| Formula | Symmetry | Case | Theory | Remark | Result | experiment |
|---|---|---|---|---|---|---|
| B4 MgO | - | (101̄0) slab, d_slab = 8.6 Å | HSE06 | - | calculated direct gap Eg,dir 4.471 eV | bulk MgO (rocksalt, Fm-3m): band gap = 7.77 eV (300 K) |
| MoH | P4₂/mmc, #131 | substitutional F on the H site, x_F = 12.5% | PBEsol | - | DOS within ~0.4 eV of EF 0.470 states/eV per atom | - |
| ThCoSi3 | I4mm | neutral Co vacancy, 25-atom cell, from the pure elements | r2SCAN+rVV10 | - | formation energy 2.95 eV | - |
| Hf2S | P63/mmc | (10-10) surface, 11.6 Å film | PBEsol | - | DOS within ~0.2 eV of EF 0.717 states/eV per atom | - |
| SbVTe₄ | Pmn2₁, #31 | - | PBEsol | - | DOS within ~0.4 eV of EF 0.697 states/eV per atom | - |
| ferroelectric TaLiO₃ | R3c, #161 | (112̄0) slab, d_slab = 7.7 Å | PBE0@PBE | - | calculated energy gap 5.63 eV | bulk TaLiO3 (R3c): band gap = 4.6 eV |
| AlCuTe₂ | I4̄2d, #122 | (110) slab, d_slab = 4.2 Å | PBE+D4 | doubtful: it includes the strain energy of another functional's geometry | specific surface energy 0.49 J m-2 | - |
| rocksalt RbH | - | - | LDA | - | E_f -0.40 eV/atom | formation enthalpy = -52.3 kJ/mol (powder, tabulated standard enthalpy of formation) |
| RuWN2 | P3m1 | (11-20) surface, 7.1 Å film | PBE | - | calculated energy gap 0.00 eV | - |
| B-Ta2O5 | C2/c | N substituting for O (site 1 of 3), 5% N | r2SCAN+rVV10 | - | total spin moment ms of the cell 1 Bohr magnetons; highest spin magnetic moment among all atomic sites 0.541 Bohr magnetons | - |
| CoMg₄O₅ | R3̄m, #166 | - | MACE-MPA-0 (machine-learned potential) | - | shear modulus (VRH average) 101.4 GPa; VRH Young's modulus 250.4 GPa; c11 307.1 GPa; c12 92.76 GPa; c13 74.69 GPa; c33 318.9 GPa | - |
| MoTi₃N₂ | C2, #5 | - | rev-vdW-DF2 | - | calculated energy gap 0.00 eV | - |
| bunsenite (NiO) | - | (110) slab, d_slab = 4.5 Å | optB86b-vdW | not the ground state | work function 4.93 eV | NiO (Fm-3m): work function = 6.3 eV (photoemission spectroscopy) |
| rock-salt SrS | Fm-3m | - | MACE-MPA-0 (machine-learned potential) | - | volume 27.8 Å^3/atom | volume = 27.27 Å³/atom (diffraction) |
| In₃NAs₂ | P3m1, #156 | - | LDA | - | DOS within ~0.4 eV of EF 0.137 states/eV per atom | - |
| ordered Zr₀.₂₅Ti₀.₇₅Re₂ | P3m1, #156 | - | PET-OMat-S (machine-learned potential) | - | E_f -0.26 eV/atom | - |
| HfSnSe4 | P2/m | - | MACE-MPA-0 (machine-learned potential) | doubtful: it includes the strain energy of another functional's geometry | E_f -0.80 eV/atom | - |
| Sb2STe2 | - | neutral S vacancy in a sheet, 35-atom cell, from the pure elements | PBE | doubtful: it includes the strain energy of another functional's geometry | formation energy 1.18 eV | - |
| W4FeCoB4 | C2/m | - | PBE | - | volume 10.4 Å^3/atom | - |
| CrKS₂ | R3̄m, #166 | substitutional Sr on the K site, x_Sr = 25% | LDA | doubtful: the moment doesn't fit the electron count, so bands are partly filled on this k-mesh | total spin moment ms of the cell 12.08 Bohr magnetons; highest spin magnetic moment among all atomic sites 3.179 Bohr magnetons | - |
| Al₅InP₆ | P3m1, #156 | - | r2SCAN | - | calculated maximum gap around the Fermi energy 1.396 eV; calculated electronic gap between occupied and empty levels 1.396 eV | - |
| ordered BaZr₀.₅Ti₀.₅O₃ | Fm3̄m, #225 | substitutional Hf on the Ti site, 1 in every 4 substituted | AM05 | doubtful: it includes the strain energy of another functional's geometry | energy of substitution -1.32 eV | - |
| NiW₃ | Pm3̄m, #221 | - | PBE | doubtful: it includes the strain energy of another functional's geometry | E_f 0.20 eV/atom | - |
| ordered Ta₀.₅Nb₀.₅As₀.₅P₀.₅ | Imm2, #44 | (010) slab, d_slab = 6.8 Å | LDA | - | calculated energy gap 0.00 eV | - |